First-principles data

La₂CoO₄ in Cmce (ferromagnetic) was studied in DFT-PBEsol, where its volume equals 12.9 A^3/atom. In the lab, La2CoO4 (Cmce) shows a volume of 13.50 Å³/atom (diffraction). MnFe₃P₄ in Pmm2 was studied in DFT (r2SCAN), where its lowest zone-center optical phonon frequency (negative if imaginary) equals -166.5 cm⁻¹. Within DFT (r2SCAN), LaAlWO₆ in P312 is found to have a theoretical VBM–CBM gap of 3.51 eV. Within DFT-PBEsol, TiWB₂ in Amm2 is found to have a density of states within about 0.2 eV of the Fermi energy of 0.211 states/eV per atom. Ga2B4N3As3 in Amm2 was studied in DFT (r2SCAN) (remark: doubtful: it includes the strain energy of another functional's geometry), where its formation energy from the elements equals 0.05 eV/atom. Within DFT (r2SCAN), K₃TeO₄F in P4̄3m is found to have a volume of 20.2 A^3/atom. Na₉AsTe₃ in Pm3̄m was studied in DFT (r2SCAN), where its formation energy from the elements equals -0.92 eV/atom. Within GW (G₀W₀@r2SCAN), InAlO₃ in R3c is found to have a theoretical min. direct gap of 4.529 eV. Co₉ZnGa₂ in P4/mmm (-1.5% isotropic strain within the (001) plane) was studied in PBEsol+DMFT, where its maximum PM-phase persistent d-shell moment equals 0.788 μ_B, its max. instantaneous d moment equals 1.567 μ_B and its QP mass enhancement equals 2.364. Sc₂SbBi in R3̄m was studied in DFT (r2SCAN), where its θD^el equals 267.9 K. carbon dioxide in P4₂/mnm was studied in r2SCAN+D3(BJ), where its volume equals 13.5 A^3/atom. Experimentally, CO2 (Pa-3) has a volume of 14.82 Å³/atom (150 K, diffraction). Within BEEF-vdW, Fe₂Pt in P3̄m1 (under 20 GPa) is found to have a magnetic moment of 1.99 Bohr magnetons per atom. Ba₃Mn₂O₇ in Imm2 was studied in hybrid DFT (HSE06), where its max. atomic spin moment ms equals 2.965 μ_B. Within GAM, Ba2SnBi5 in I4mm (remark: doubtful: it includes the strain energy of another functional's geometry) is found to have a formation energy from the elements of -0.31 eV/atom. Within DFT-PBEsol, ReSTe in F4̄3m (+3% isotropic strain within the (111) plane) is found to have a strain energy of 17.42 meV atom⁻¹ and a ⟨σ∥⟩ (tension positive) of 4.250 GPa. Within DFT (r2SCAN), Ga₃AlNSb₃ in R3m (using the Ga₃AlNAs₃ cell parameters) is found to have a theoretical VBM–CBM gap of 0.00 eV.